Computed values

DFT-PBEsol predicts that Cr substituting for V in TaVO5 in Pnma (1 in 4) has a calculated largest eigenvalue gap in the neighborhood of the Fermi level of 1.666 eV and a calculated occupied-unoccupied gap of 0.000 eV.

DFT-HSE06 gives a substitutional O impurity at the N site (next to 2 In, 3 Sc and 1 Y) in monoclinic InN6Sc2Y3 in #8 (substitution level 1/12) a calculated largest eigenvalue gap in the neighborhood of the Fermi level of 1.554 eV and a calculated occupied-unoccupied gap of 0.000 eV.

RS-DDH gives SrLa2SnO6 in R3 a calculated largest eigenvalue gap in the neighborhood of the Fermi level of 5.804 eV and a calculated occupied-unoccupied gap of 5.804 eV.

DFT-HSE06 gives a neutral Ge-site vacancy in tetragonal Br2Cl4GeRb2 in #139 (36-site supercell) a calculated largest eigenvalue gap in the neighborhood of the Fermi level of 2.132 eV, a calculated occupied-unoccupied gap of 2.132 eV, a total spin moment per cell of 4 μB and a maximum local spin moment of 0.751 μB.

DFT-PBEsol gives a neutral Fr-site vacancy in cubic Br6Fr2Pd in #225 (36-site supercell) a calculated largest eigenvalue gap in the neighborhood of the Fermi level of 0.711 eV and a calculated occupied-unoccupied gap of 0.000 eV.

DFT-HSE06 gives neutral antisite La on the Ca sublattice in rhombohedral Ca2FeLaO6 in #148 (40-site supercell) (remark: not the ground state) a calculated largest eigenvalue gap in the neighborhood of the Fermi level of 1.700 eV, a calculated occupied-unoccupied gap of 0.000 eV, a total spin moment per cell of 11 μB and a maximum local spin moment of 2.922 μB.

DFT-HSE06 predicts that SrB2PtO6 in R-3 has a calculated largest eigenvalue gap in the neighborhood of the Fermi level of 4.120 eV and a calculated occupied-unoccupied gap of 4.120 eV.

vdW-DF-cx predicts that a substitutional P impurity at the N site (next to 2 Ga and 2 In) in orthorhombic ordered In0.2Ga0.8N in #44 (substitution level 1/15) has a calculated largest eigenvalue gap in the neighborhood of the Fermi level of 0.466 eV and a calculated occupied-unoccupied gap of 0.466 eV. In experiments on In0.2Ga0.8N (alloy, P63mc), the band gap is 2.58 eV (film, 51 nm, band-edge photoluminescence peak).

r²SCAN0 predicts that a substitutional H impurity at the O site (next to 1 Cu and 2 Mo) in CuMoO4-III in #2 (H doping level: 12.5%) (remark: not the ground state; doubtful) has a calculated largest eigenvalue gap in the neighborhood of the Fermi level of 2.503 eV and a calculated occupied-unoccupied gap of 2.503 eV.

DFT-HSE06 predicts that a substitutional Ge impurity at the Ga site (site 2 of 5) in monoclinic AsGa5In3P7 in #8 (substitution level 1/10) (remark: doubtful) has a calculated largest eigenvalue gap in the neighborhood of the Fermi level of 0.556 eV, a total spin moment per cell of 0.500 μB and a maximum local spin moment of 0.082 μB.

HSE06+D3(BJ) predicts that Te substituting for S in ZrSSe in P63mc (1 in 8) has a calculated largest eigenvalue gap in the neighborhood of the Fermi level of 1.053 eV and a calculated occupied-unoccupied gap of 1.053 eV. In the lab, ZrSSe (P-3m1) shows a band gap of 1.46 eV (single crystal, n-type, approximate).

DSH predicts that trigonal SSe2Sr3 in #164 has a calculated largest eigenvalue gap in the neighborhood of the Fermi level of 3.963 eV and a calculated occupied-unoccupied gap of 3.963 eV.

r²SCAN-L predicts that a substitutional Zn impurity at the vanadium site in scheelite-type O4VY (substitution level 1/4) has a calculated largest eigenvalue gap in the neighborhood of the Fermi level of 1.904 eV and a calculated occupied-unoccupied gap of 0.000 eV. In the lab, undoped O4VY (I41/amd) shows a band gap of 3.5 eV.

DFT-PBEsol predicts that Te substituting for S in CdZn3S2Se2 in P-4m2 (1 in 8) has a calculated largest eigenvalue gap in the neighborhood of the Fermi level of 1.058 eV and a calculated occupied-unoccupied gap of 1.058 eV.

DFT-HSE06 gives a substitutional Au impurity at the Ga site in cubic spinel Ga2O4Zn (Au doping level: 12.5%) (remark: doubtful) a calculated largest eigenvalue gap in the neighborhood of the Fermi level of 1.554 eV.

DFT-r2SCAN gives hexagonal Cl2IK in #194 a calculated largest eigenvalue gap in the neighborhood of the Fermi level of 2.331 eV and a calculated occupied-unoccupied gap of 2.331 eV.